PET-MAD-S 1.6 (machine-learned potential) run on CdZnO2 (space group P-4m2), -2.4% biaxial strain in the (001) plane (remark: without LO-TO splitting) finished: highest phonon wavenumber at q = 0 (without LO–TO splitting) = 524 1/cm
PET-OMAD-S (machine-learned potential) run on SrCa4S5 (space group R-3m) (remark: without LO-TO splitting) finished: highest phonon wavenumber at q = 0 (without LO–TO splitting) = 334 1/cm
SevenNet-0 (machine-learned potential) run on CSi3 (space group Pmn2_1, No. 31) (remark: doubtful: it relaxed to a cell whose proportions differ from the given one's by over 8%; without LO-TO splitting) finished: highest phonon wavenumber at q = 0 (without LO–TO splitting) = 651 1/cm
PET-OMAD-S (machine-learned potential) run on ordered LuIn1.5Ga1.5 (space group Pmm2, No. 25) (remark: without LO-TO splitting) finished: highest phonon wavenumber at q = 0 (without LO–TO splitting) = 158 1/cm
r2SCAN+D4 run on monoclinic KO3Cl (space group P2_1/m, No. 11), +2.25% shear strain between [100] and [010] (remark: without LO-TO splitting) finished: highest phonon wavenumber at q = 0 (without LO–TO splitting) = 992 1/cm [observed: unstrained KO3Cl (P21/m): highest zone-centre phonon = 982 cm⁻¹ (Raman)]
PBEsol run on LuAgS2 (space group I41/amd) (remark: without LO-TO splitting) finished: highest phonon wavenumber at q = 0 (without LO–TO splitting) = 297 1/cm
LDA run on ordered PbS0.2Se0.8 (space group R3m, No. 160) (remark: without LO-TO splitting) finished: highest phonon wavenumber at q = 0 (without LO–TO splitting) = 259 1/cm
SevenNet-l3i5 (machine-learned potential) run on Ta2V2TiC5 (space group I4/mmm, No. 139) (remark: without LO-TO splitting) finished: highest phonon wavenumber at q = 0 (without LO–TO splitting) = 729 1/cm
MACE-MPA-0+D3(BJ) (machine-learned potential) run on KYHf2O6 (space group I-42m, No. 121) (remark: without LO-TO splitting) finished: highest phonon wavenumber at q = 0 (without LO–TO splitting) = 766 1/cm
MACE-MPA-0+D3(BJ) (machine-learned potential) run on ordered Sb2S1.5Te1.5 (space group R3m, No. 160) (remark: without LO-TO splitting) finished: highest phonon wavenumber at q = 0 (without LO–TO splitting) = 256 1/cm
PBE+D3(BJ) run on HfSSe (space group P-3m1, No. 164), at 4 GPa (remark: without LO-TO splitting) finished: highest phonon wavenumber at q = 0 (without LO–TO splitting) = 337 1/cm
PET-OMat-S (machine-learned potential) run on ordered Si2.5Ge0.5C2 (space group Cm, No. 8) (remark: without LO-TO splitting) finished: highest phonon wavenumber at q = 0 (without LO–TO splitting) = 886 1/cm
SevenNet-0 (machine-learned potential) run on IrCo3Si4 (space group R3, No. 146), -1% uniaxial strain along [0001] (remark: without LO-TO splitting) finished: highest phonon wavenumber at q = 0 (without LO–TO splitting) = 411 1/cm
MEAM (force field) run on wurtzite aluminium nitride, -1.6% biaxial strain in the (0001) plane (remark: without LO-TO splitting) finished: highest phonon wavenumber at q = 0 (without LO–TO splitting) = 835 1/cm [observed: AlN (F-43m): highest zone-centre phonon = 646 cm⁻¹ (film, infrared spectroscopic ellipsometry)]
PBEsol run on ordered Ge0.25Si0.75 (space group R3m, No. 160), +0.75% biaxial strain in the (0001) plane (remark: without LO-TO splitting) finished: highest phonon wavenumber at q = 0 (without LO–TO splitting) = 483 1/cm [observed: Ge0.25Si0.75 (diamond-type random alloy, Fd-3m): highest zone-centre phonon = 502 cm⁻¹ (film, 300 K, Raman scattering)]
PBEsol+U run on titanium orthosilicate (space group Cmmm, No. 65) (remark: without LO-TO splitting) finished: highest phonon wavenumber at q = 0 (without LO–TO splitting) = 855 1/cm
LDA run on Rb2PdTe2 (space group Immm, No. 71), +1.5% biaxial strain in the (001) plane (remark: without LO-TO splitting) finished: highest phonon wavenumber at q = 0 (without LO–TO splitting) = 201 1/cm
vdW-DF2 run on CaSrO4 (space group I422), +3% uniaxial strain along [001], other dimensions held (remark: without LO-TO splitting) finished: highest phonon wavenumber at q = 0 (without LO–TO splitting) = 722 1/cm
PBE+D3(BJ) run on 1T-TiTe2 (space group P-3m1) (remark: without LO-TO splitting) finished: highest phonon wavenumber at q = 0 (without LO–TO splitting) = 282 1/cm
PBE run on ordered PbZr0.5Ti0.5O3 (space group Pmm2, No. 25) (remark: without LO-TO splitting) finished: highest phonon wavenumber at q = 0 (without LO–TO splitting) = 731 1/cm
r²SCAN run on ScInN2 (space group P3m1), -3% biaxial strain in the (0001) plane (remark: without LO-TO splitting) finished: highest phonon wavenumber at q = 0 (without LO–TO splitting) = 601 1/cm
MACE-MPA-0+D3(BJ) (machine-learned potential) run on AsSb3STe5 (space group R3m, No. 160) (remark: without LO-TO splitting) finished: highest phonon wavenumber at q = 0 (without LO–TO splitting) = 219 1/cm
PBEsol run on cubic barium zirconium oxide, started as R3m (remark: without LO-TO splitting) finished: highest phonon wavenumber at q = 0 (without LO–TO splitting) = 502 1/cm [observed: highest zone-centre phonon = 516 cm⁻¹ (cubic perovskite, single crystal, infrared reflectivity with Kramers-Kronig analysis)]
MACE-MPA-0 (machine-learned potential) run on Li2PbNAs (space group P4/mmm, No. 123), +1% biaxial strain in the (001) plane (remark: without LO-TO splitting) finished: highest phonon wavenumber at q = 0 (without LO–TO splitting) = 467 1/cm